Calculated properties

Calculations on ordered In$_{0.5}$Ga$_{0.5}$Sb (P3m1) with PET-OMat-S (machine-learned potential) yield a mean atomic volume of 33.4 Å³ per atom.
Calculations on a (110)-oriented ordered PbSn$_{2}$Se$_{1.5}$Te$_{1.5}$ surface (P2/m) (3.8 Å thick) with PBE yield an EA of 4.17 eV.
Calculations on the (0001) surface of alpha-quartz SiO2 (P3221) (5.5 Å film) with PBEsol yield a theoretical E$_{gap}$ of 3.47 eV. Experiment gives bulk SiO2 (hexagonal, P3121) a band gap of 8.9 eV (direct).
With PET-OMat-S (machine-learned potential), we obtain for a sheet of Ga3TeSe2 a mixing energy relative to isostructural GaTe and GaSe sheets of 8.460 meV per atom.
With PBEsol, we obtain for the (001) surface of rutile MnF2 (P42/mnm) (6.6 Å film) (remark: not the ground state) a theoretical E$_{gap}$ of 1.66 eV. Experiment gives bulk MnF2 (rutile, P42/mnm) a band gap of 9.0 eV.
With PET-OMat-S+D3(BJ) (machine-learned potential), we obtain for a neutral Si-on-Hf antisite in HfSiC2 (R3m) (28-atom cell, from the pure elements) a defect formation energy of -0.13 eV.
Calculations on V substituting for Ta in TaNb3 (Fm-3m) (1 in 8) with SCAN (remark: doubtful: it includes the strain energy of another functional's geometry) yield an energy of substitution of 0.23 eV.
Calculations on ordered InTe$_{0.25}$Se$_{0.25}$S$_{0.5}$ (Cm) with PET-OMAD-S+D3(BJ) (machine-learned potential) yield a mean atomic volume of 27.6 Å³ per atom.
With PBE+D3(BJ), we obtain for a 2D sheet of InTe (P6$_{3}$/mmc) (2-layer) a theoretical E$_{g}$^dir of 1.135 eV. Experimentally, InTe (P63/mmc) has a band gap of 2.1 eV (film, 1 layer, scanning tunnelling spectroscopy).
With PBEsol, we obtain for oxygen substituting for nitrogen (site 6 of 6) in Y$_{3}$Sc$_{2}$InN$_{6}$ (Pmm2) (8.33% O substitution) an a of 3.315 Å, a b lattice parameter of 4.741 Å, a lattice parameter c of 9.885 Å, a ⟨d$_{NN}$⟩ (dopant site, 6-fold coordination) of 2.389 Å and a per-atom volume change ΔV/V$_{0}$ of -0.564 %.
Calculations on a (100)-oriented RuCuAl$_{4}$ surface (I422) (5.9 Å thick) with PBEsol yield a surface energy of 1.87 J/m².
With PET-OMAD-S (machine-learned potential), we obtain for a (0001)-oriented hcp Pd surface (P6$_{3}$/mmc) (9.3 Å thick) a surface energy of 1.46 J/m². In experiments on Pd (fcc, Fm-3m), the mean surface energy is 2.1 J/m².